compound, space group, system, theory, volume per atom [A^3/atom], measured
B2 plutonium monotelluride, -, -, r2SCAN meta-GGA, 28, PuTe (Fm-3m): volume 29.55 Å³/atom (diffraction)
CdHg3Zn4Te8, P3m1, -, r2SCANh, 32, -
triclinic copper tungstate, P-1, -, r2SCAN meta-GGA, 11, volume 11.02 Å³/atom (diffraction)
gamma-Cu3Sn, -, -, HSE06 hybrid DFT, 14, "Cu3Sn (Cmcm): volume 14.29 Å³/atom (293 K, diffraction)"
Hg3GeO4, P1, "(100) biaxial strain, ε = -1.5%", rev-vdW-DF2, 18, -
Cu8Ge, I4/mmm, 10 GPa, PET-MAD-S 1.6 (machine-learned potential), 11, -
Cu6In2BiSb, P-6m2, -, MACE-MPA-0 (machine-learned potential), 19, -
LaIrSbO6, P312, -, TM, 14, -